| Formula | Symmetry | System | Theory | Remark | Result | experimental value |
|---|---|---|---|---|---|---|
| RbYS2 | R-3m | +2% biaxial strain in the (11-20) plane, other dimensions held | PET-OMAD-S (machine-learned potential) | - | lowest optical phonon at the zone centre (negative if imaginary) 66.44 cm⁻¹ | - |
| anatase-type SnO2 | - | - | PET-OMAD-S+D3(BJ) (machine-learned potential) | - | volume 13.5 Å³ per atom | SnO2 (P42/mnm): volume = 11.91 Å³/atom (diffraction) |
| NiAg2Hg | C2/m | +1.6% biaxial strain in the (100) plane | PBE | - | density of states within about 0.2 eV of the Fermi level 0.490 states/eV per atom; mean Fermi velocity 6.246 10⁵ m/s; energy relative to the unstrained cell 3.485 meV/atom; mean in-plane stress, positive in tension 2.011 GPa | - |
| Ba3HfTi2O9 | Pmm2 | +1.2% biaxial strain in the (100) plane | r2SCAN | - | mean electron effective mass 0.91 electron masses | - |
| PbSi3C2Ge2 | Pm | at 20 GPa | r2SCAN | - | volume 14.0 Å³ per atom | - |
| GeBi3SbTe7 | P3m1 | -0.75% biaxial strain in the (0001) plane | rVV10 | - | lattice constant a 4.405 Å; lattice constant c 24.36 Å; density 6.955 g/cm³; mean distance to the nearest neighbour 3.102 Å; shortest distance from Ge to its first shell of neighbours 3.057 Å; longest distance from Ge to its first shell of neighbours 3.066 Å | - |
| CoAgCu2 | P2 | - | MACE-MPA-0 (machine-learned potential) | - | shear modulus (Hill average) 46.56 GPa; Young's modulus (Hill average) 124.8 GPa; Poisson's ratio (Hill average) 0.340; longitudinal speed of sound in a polycrystal 4.593 km/s; transverse speed of sound in a polycrystal 2.262 km/s; elastic Debye temperature 318.3 K | - |
| Fe2Pt3Ni3 | P4mm | -1% uniaxial strain along [001] | AM05 | - | net magnetic moment 1.14 μB per atom | - |
| BaB2S4 | Cc | +1.2% biaxial strain in the (100) plane | HSE06@PBE | - | calculated smallest direct gap 3.761 eV | - |
| SnMgO2 | P4mm | - | PBE+D3(BJ) | - | calculated band gap 1.46 eV | - |
| ordered Cs0.25Rb0.75Cl0.5Br0.5 | I4/mmm | - | LDA | - | volume 36.5 Å³ per atom | - |
| hawleyite (CdS) | - | -0.5% biaxial strain in the (001) plane | PBEsol | - | calculated band gap 0.89 eV | unstrained CdS (zincblende, F-43m): band gap = 2.4 eV (300 K, direct) |
| Ti2TaAl5 | Pmm2 | - | PBEsol | - | formation energy -0.36 eV per atom | - |
| ordered In0.8Ga0.2Sb | R3m | -0.5% uniaxial strain along [11-20] | PET-OMAD-S (machine-learned potential) | - | volume 33.3 Å³ per atom | - |
| ScInGa2O6 | P-3m1 | -3% biaxial strain in the (10-10) plane, other dimensions held | PBE | - | energy relative to the unstrained cell 27.31 meV/atom; mean in-plane stress, positive in tension -13.30 GPa | - |
| Ru3Cu2NiAl6 | Cmmm | - | r2SCAN | - | lattice constant a 4.278 Å; lattice constant b 12.83 Å; lattice constant c 5.656 Å; density 6.961 g/cm³; mean distance to the nearest neighbour 2.540 Å; shortest distance from Ru to its first shell of neighbours 2.521 Å | - |
| ordered Cd0.5Hg0.5Se | R3m | - | Stillinger-Weber (force field) | - | volume 27.9 Å³ per atom | - |
| Ga2AlAs3 | Cm | -1% uniaxial strain along [100] | PBE | - | lattice constant a 20.93 Å; lattice constant b 4.088 Å; lattice constant c 7.040 Å; density 4.563 g/cm³; mean distance to the nearest neighbour 2.481 Å; shortest distance from As to its first shell of neighbours 2.472 Å | - |
| NiFe | R-3m | - | PBEsol | - | net magnetic moment 1.57 μB per atom | Fe0.5Ni0.5 (alloy, Fm-3m): saturation moment per atom = 1.56 μB (single crystal, 300 K, disordered, volume magnetization) |
| ordered LuAs0.75P0.25 | Pm-3m | - | PET-MAD-S 1.6 (machine-learned potential) | without LO-TO splitting | highest zone-center phonon frequency 247 cm⁻¹ | - |
| LuScTa2O8 | P2 | - | PBEsol | doubtful: it includes the strain energy of another functional's geometry | formation energy -3.24 eV per atom | - |
| ordered SnGePI0.5Br0.5 | - | isolated sheet, -0.75% biaxial strain in its plane | HSE06 | - | calculated band gap 1.31 eV | - |
| ordered In0.5Ga0.5As | P1 | - | PBE | - | formation energy -0.28 eV per atom | - |
| GaBBi2 | P3m1 | -0.8% biaxial strain in the (0001) plane | PBEsol+D3(BJ) | - | density of states within about 0.2 eV of the Fermi level 0.232 states/eV per atom | - |
| BaScInSi2 | Cmmm | +2.4% biaxial strain in the (001) plane, other dimensions held | PBE | - | density of states within about 0.2 eV of the Fermi level 0.520 states/eV per atom; mean in-plane stress, positive in tension 2.234 GPa | - |
| SnPbO2 | Cmc2_1 | +4.5% biaxial strain in the (001) plane | vdW-DF-C09 | - | energy relative to the unstrained cell 22.34 meV/atom; mean in-plane stress, positive in tension 4.120 GPa | - |
| MoPt2-type VNi2 | - | -0.5% biaxial strain in the (100) plane | PBEsol | - | calculated band gap 0.00 eV | - |
| Nd2V2O7 | Fd-3m | +1.5% biaxial strain in the (001) plane | PBEsol | - | density 6.365 g/cm³; mean distance to the nearest neighbour 2.013 Å; shortest distance from Nd to its first shell of neighbours 2.200 Å; longest distance from Nd to its first shell of neighbours 2.200 Å; strain normal to the (001) plane -1.347 % | - |
| Ca3Ru2S7 | C2/m | at 1 GPa | PET-MAD-S 1.6 (machine-learned potential) | - | volume 20.5 Å³ per atom | - |
| HfTi2Ta3N6 | Pmm2 | +1.5% uniaxial strain along [001] | PBE | - | lattice constant a 3.082 Å; lattice constant b 4.370 Å; lattice constant c 9.489 Å; density 11.71 g/cm³; mean distance to the nearest neighbour 2.173 Å; shortest distance from Ti to its first shell of neighbours 2.137 Å | - |
| RbKRhF6 | F-43m | - | SevenNet-l3i5 (machine-learned potential) | - | formation energy -2.25 eV per atom | - |
| α-MgSO4 | - | - | r²SCAN0 | - | calculated band gap 8.93 eV | - |